Simulation summary

MACE-MPA-0 (machine-learned potential) predicts that monoclinic GaIn3P2Sb2 [Cm] (at a pressure of 3 GPa) has a volume of 27.9 Å³ per atom.
optB88-vdW gives MgCdSe2 [P-4m2] a volume of 28.3 Å³ per atom.
HSE06 gives monoclinic Ta2AlTiC4 [P2/m] a volume of 10.4 Å³ per atom.
PBEsol predicts that monoclinic Sc3LaSe4O4 [C2] has a volume of 16.5 Å³ per atom.
r²SCAN+D3(BJ) gives rock-salt CaO [Fm-3m] a volume of 13.6 Å³ per atom. In the lab, it shows a volume of 13.91 Å³/atom (diffraction).
r²SCAN+SOC predicts that Cs6Te2SeS [P3] has a volume of 47.8 Å³ per atom.
LC-ωPBE gives orthorhombic BaS2 [Immm] a volume of 30.2 Å³ per atom. Experimentally, BaS2 (C2/c) has a volume of 29.04 Å³/atom (diffraction).
HISS predicts that Hf2SnSb3 [P-4m2] (+2.25% biaxial strain in the (100) plane) has a volume of 24.0 Å³ per atom.
PBEsol gives hexagonal CdS (+1.5% equibiaxial strain in (0001)) a volume of 25.1 Å³ per atom. When unstrained CdS (P63mc) is measured, the volume is 25.12 Å³/atom (diffraction).
Stillinger-Weber (force field) predicts that monoclinic Cd2Hg2Se3Te [Pm] has a volume of 29.4 Å³ per atom.
MACE-MPA-0 (machine-learned potential) predicts that monoclinic Cr5Ti [C2/m] has a volume of 12.4 Å³ per atom.
SevenNet-l3i5+D3(BJ) (machine-learned potential) predicts that AgHgPTe4 [Pc] has a volume of 29.3 Å³ per atom.
r2SCAN gives Mo3Ir [Pm-3n] (+1% uniaxial strain along [111]) a volume of 15.4 Å³ per atom.
MS0 gives hexagonal InMoTaC [P-6m2] a volume of 15.0 Å³ per atom.
LDA+U gives rhombohedral Sc2CuO [R3m] a volume of 13.8 Å³ per atom.
HSE06+D3(BJ) predicts that tetragonal SnTi4GeAs2Te4 [I-42m] has a volume of 18.9 Å³ per atom.